Calculated properties

r²SCAN predicts that Fe15Mn2Sc2 (R-3m) has an incompressibility of 134 GPa.
r²SCAN+rVV10 gives La2C2F (C2/c) an incompressibility of 54 GPa.
r²SCAN predicts that Co2Fe5 (R-3m) has an incompressibility of 196 GPa.
r²SCAN predicts that Al3NaSi3O11 (P21/c) has an incompressibility of 47 GPa.
r²SCAN gives IrFe5 (Cmmm) an incompressibility of 202 GPa.
r²SCAN predicts that ε-SnCu3 (Pmmn) has an incompressibility of 125 GPa. When it is measured, the bulk modulus is 113.8 GPa (ultrasonic pulse-echo).
r²SCAN predicts that C2H6TeI2 (C2/c) has an incompressibility of 4 GPa.
r²SCAN gives gittinsite (ZrCaSi2O7) an incompressibility of 147 GPa.
r²SCAN gives BaGdCuTe3 (Cmcm) an incompressibility of 38 GPa.
r²SCAN gives HgCd4S5 (R3m) an incompressibility of 60 GPa.
r²SCAN gives MoAlGe (Fdd2) an incompressibility of 175 GPa.
r²SCAN gives InGeTe (R-3m) an incompressibility of 21 GPa.
r²SCAN gives Rh2CoSe4 (C2/m) an incompressibility of 84 GPa.
r²SCAN gives Ga4V2Y (I4/mmm) an incompressibility of 101 GPa.
r²SCAN gives CuSi2P3 (Cc) an incompressibility of 105 GPa.
r²SCAN+U predicts that monoclinic cupric oxide (C2/c) has an incompressibility of 112 GPa.
r²SCAN+rVV10 predicts that K2Ge(OH)6 (R-3) has an incompressibility of 43 GPa.
r²SCAN+rVV10 predicts that AlGaZnO4 (Imma) has an incompressibility of 209 GPa.
r²SCAN predicts that LiAsTeO6 (P-31c) has an incompressibility of 83 GPa.
r²SCAN+U predicts that iron orthogermanate (Fd-3m) has an incompressibility of 186 GPa. Measurements on it find a bulk modulus of 196 GPa.
r²SCAN+rVV10 predicts that VZnP2S6 (C2) has an incompressibility of 37 GPa.
r²SCAN+U gives V2Si4O11 (P-1) an incompressibility of 93 GPa.
r²SCAN gives Ti3TeS5 (P3m1) an incompressibility of 29 GPa.
r²SCAN predicts that V2NbO6 (P1) has an incompressibility of 153 GPa.